When MgSc2V2Cd [Cmmm] is calculated with DFT-PBEsol, the density of states N(E) averaged over approximately EF ± 0.2 eV is 0.699 states/eV per atom. We ran DFT-PBEsol on a two-dimensional (2D) nanosheet of Ru₃Se₄ and found that its density of states N(E) averaged over approximately EF ± 0.2 eV is 0.755 states/eV per atom. When Ba₂NbSnO₆ [P4/mmm] (at 10 GPa) is calculated with DFT-PBEsol, the density of states N(E) averaged over approximately EF ± 0.2 eV is 0.301 states/eV per atom. When NbMoN₂ [P3̄m1] (-3% uniaxial strain along [0001], other dimensions held) is calculated with PW91, the density of states N(E) averaged over approximately EF ± 0.2 eV is 0.371 states/eV per atom. We ran WC on Ga₃N₂As [P3m1] (-0.5% biaxial strain in the (0001) plane) and found that its density of states N(E) averaged over approximately EF ± 0.2 eV is 0.121 states/eV per atom. We ran PBE+D3(BJ) on MoSi2-type Au₂Al and found that its density of states N(E) averaged over approximately EF ± 0.2 eV is 0.232 states/eV per atom and its mean magnitude of the group velocity on the Fermi surface is 11.72 10⁵ m/s. In the lab, Ru2FeSn (Fm-3m) shows an ordered moment of 3.16 μB (for Fe, 15 K, neutron powder diffraction). We ran DFT-PBE on L21 Ru₂FeSn and found that its density of states N(E) averaged over approximately EF ± 0.2 eV is 0.556 states/eV per atom, its mean magnitude of the group velocity on the Fermi surface is 3.733 10⁵ m/s, its spin polarisation of the electronic states near the Fermi level is 61.65 %, its max. atomic spin moment ms is 3.120 μ_B, its shear modulus (VRH average) is 84.88 GPa and its VRH-averaged elastic modulus E is 222.3 GPa. When TaMo [Cmmm] (+2.25% biaxial strain in the (100) plane) is calculated with DFT (LDA), the density of states N(E) averaged over approximately EF ± 0.2 eV is 0.750 states/eV per atom and the mean magnitude of the group velocity on the Fermi surface is 6.363 10⁵ m/s. When NbW₂CN₂ [P6̄m2] (-2.4% biaxial strain in the (0001) plane, other dimensions held) is calculated with DFT-PBE, the density of states N(E) averaged over approximately EF ± 0.2 eV is 0.278 states/eV per atom. We ran DFT-PBEsol on AgCu2Ga [P4/mmm] (+2% biaxial strain in the (001) plane) and found that its density of states N(E) averaged over approximately EF ± 0.2 eV is 0.276 states/eV per atom, its mean magnitude of the group velocity on the Fermi surface is 10.56 10⁵ m/s and its average in-plane normal stress (+ tensile, − compressive) is 0.801 GPa. We ran DFT-PBEsol on Pt₂CuAl₆ [P3̄m1] (at 2 GPa) and found that its density of states N(E) averaged over approximately EF ± 0.2 eV is 0.336 states/eV per atom. When EuFe₂PAs [I4mm] (-1.6% uniaxial strain along [100]) is calculated with DFT-PBE (remark: doubtful), the density of states N(E) averaged over approximately EF ± 0.2 eV is 0.884 states/eV per atom and the spin polarisation of the electronic states near the Fermi level is 39.49 %. When Ni2PdIn3 [Cmmm] (at 12 GPa) is calculated with WC, the density of states N(E) averaged over approximately EF ± 0.2 eV is 0.457 states/eV per atom. When VNbO4 [Cmmm] (+2.4% biaxial strain in the (001) plane) is calculated with DFT-PBEsol, the density of states N(E) averaged over approximately EF ± 0.2 eV is 0.519 states/eV per atom, the spin polarisation of the electronic states near the Fermi level is 78.39 %, the max. atomic spin moment ms is 1.432 μ_B, the ΔE vs. the undeformed cell is 13.64 meV/atom and the average in-plane normal stress (+ tensile, − compressive) is 8.707 GPa. When Li₂NbOsO₆ [R3] (+1.2% biaxial strain in the (0001) plane) is calculated with DFT-PBEsol, the density of states N(E) averaged over approximately EF ± 0.2 eV is 0.566 states/eV per atom. When InAs [P4/mmm] (on the lattice of InSb) is calculated with PBE+SOC, the density of states N(E) averaged over approximately EF ± 0.2 eV is 0.563 states/eV per atom. We ran DFT-PBE on cubic NbN (at 3 GPa) and found that its density of states N(E) averaged over approximately EF ± 0.2 eV is 0.490 states/eV per atom and its mean magnitude of the group velocity on the Fermi surface is 8.267 10⁵ m/s. When Nb₂MnB₂ [P4/mbm] (spins ferromagnetic) is calculated with DFT-PBEsol, the density of states N(E) averaged over approximately EF ± 0.2 eV is 0.537 states/eV per atom, the spin polarisation of the electronic states near the Fermi level is 29.66 % and the max. atomic spin moment ms is 0.455 μ_B. When TiMoN₂ [P6̄m2] is calculated with DFT (LDA), the density of states N(E) averaged over approximately EF ± 0.2 eV is 0.363 states/eV per atom and the mean magnitude of the group velocity on the Fermi surface is 2.125 10⁵ m/s. We ran DFT-PBE on Au2AgSn [P-6m2] (+2% biaxial strain in the (0001) plane) and found that its density of states N(E) averaged over approximately EF ± 0.2 eV is 0.442 states/eV per atom. When PtPdNi₂Si₄ [Pm] (+1.2% biaxial strain in the (001) plane) is calculated with DFT-r2SCAN, the density of states N(E) averaged over approximately EF ± 0.2 eV is 0.234 states/eV per atom, the ΔE vs. the undeformed cell is 3.174 meV/atom and the average in-plane normal stress (+ tensile, − compressive) is 3.274 GPa. When Sn₂CGe [P4̄m2] is calculated with revPBE, the density of states N(E) averaged over approximately EF ± 0.2 eV is 0.165 states/eV per atom and the mean magnitude of the group velocity on the Fermi surface is 3.795 10⁵ m/s. We ran DFT-PBEsol on CoAuZn₂ [P4/mmm] and found that its density of states N(E) averaged over approximately EF ± 0.2 eV is 0.451 states/eV per atom, its mean magnitude of the group velocity on the Fermi surface is 4.395 10⁵ m/s, its spin polarisation of the electronic states near the Fermi level is 13.97 % and its max. atomic spin moment ms is 0.226 μ_B. We ran revTPSS on HfMoS₄ [P6̄m2] (remark: doubtful) and found that its density of states N(E) averaged over approximately EF ± 0.2 eV is 0.150 states/eV per atom.